| compound | space group | system | method | remark | computed bandgap energy [eV] | observed |
|---|---|---|---|---|---|---|
| monoclinic ordered Cd₀.₅Hg₀.₅S | Cm | ε_[100] = +0.5%, uniaxial | GLLB-SC | - | 1.09 | - |
| Ca5As3H | P63/mcm | -1% biaxial strain in the (0001) plane | B3LYP | - | 1.57 | - |
| hexagonal CaZnAsF | P-6m2 | under an applied pressure of 6 GPa | HSEsol | - | 1.60 | - |
| orthorhombic TaNbO₅ | Pmc2₁ | (001)-plane biaxial strain: -2.25% | DFT-PBEsol | - | 2.79 | - |
| monoclinic AsPS₃ | C2/m | in the AsPSe₃ lattice | HSE06@PBE | - | 0.81 | - |
| orthorhombic ordered Sn₀.₅Ge₀.₅O₂ | Cmmm | (010)-plane biaxial strain: -1.5% | DFT-HSE06 | - | 2.78 | - |
| rhombohedral ordered In₀.₅Ga₀.₅Se₀.₅Te₀.₅ | R3m | - | DFT-PBEsol | - | 0.30 | - |
| rock salt AgCl | - | +3% strain along [001], no Poisson relaxation | DFT (LDA) | - | 0.42 | unstrained AgCl (Fm-3m): band gap = 3.2 eV (indirect) |
| tetragonal HfSnO₄ | P-4m2 | - | HSE06@PBE | - | 3.38 | - |
| orthorhombic In₂GaSbAs₂ | Imm2 | - | WC | - | 0.00 | - |
| wurtzite ZnS | P6₃mc | - | PBE0@PBE | - | 4.20 | band gap = 3.91 eV (2H, 2 K, gap at Gamma) |
| Cs₂SnI₆ double perovskite | - | -2.25% strain along [111], no Poisson relaxation | HSE06@PBE | - | 0.88 | - |
| monoclinic TiWO₅ | Pm | (001)-plane biaxial strain: +2% | r²SCANh | - | 2.36 | - |
| Cu2GaAlO4 | C2/m | - | PBE+U | - | 1.67 | CuAl0.5Ga0.5O2 (alloy, R-3m): band gap = 2.84 eV (optical absorption) |
| rock salt BaSe | Fm-3m | - | GW (G0W0@PBE) | - | 3.11 | band gap = 3.7 eV |
| cubic Pb2ScNbO6 | Fm-3m | - | DFT-PBE | - | 2.63 | Pb2ScNbO6 (alloy, Pm-3m): band gap = 3.2 eV (optical absorption edge) |
| cubic YPdBi | F-43m | in the YNiBi lattice | DFT-HSE06 | - | 0.36 | unstrained YPdBi (F-43m): band gap = 0.1 eV (4.6 K, scanning tunnelling spectroscopy) |
| orthorhombic CuAgCr₂Ti₂S₈ | Imm2 | ε_[100] = +3%, uniaxial | DFT (LDA) | - | 0.00 | - |
| cubic BeO | F-43m | (111)-plane biaxial strain: +0.8% | DFT-PBE | - | 6.78 | unstrained BeO (wurtzite, P63mc): band gap = 10.6 eV |
| monoclinic Ti₂MoPtSi₄ | Pm | under an applied pressure of 8 GPa | DFT-PBE | - | 0.00 | - |
| VCrCl₆ | - | 2D slab, uniaxial ΔL/L_0 = +0.5% along the in-plane direction orthogonal to a shortest lattice vector | DFT-PBEsol | doubtful: the cells may differ in a second way, such as a distortion that only some of them made, so their differences needn't come from the stated change | 0.00 | - |
| trigonal CuCdO₂ | P3m1 | - | DFT (LDA) | - | 0.00 | - |
| Ge-I | - | under an applied pressure of 2.5 GPa | DFT-PBE | - | 0.00 | - |
| 3C-AlN | - | +1.6% biaxial (001) strain at constant perpendicular cell length | DFT-HSE06 | - | 4.42 | unstrained AlN (zinc blende, F-43m): band gap = 5.34 eV (indirect) |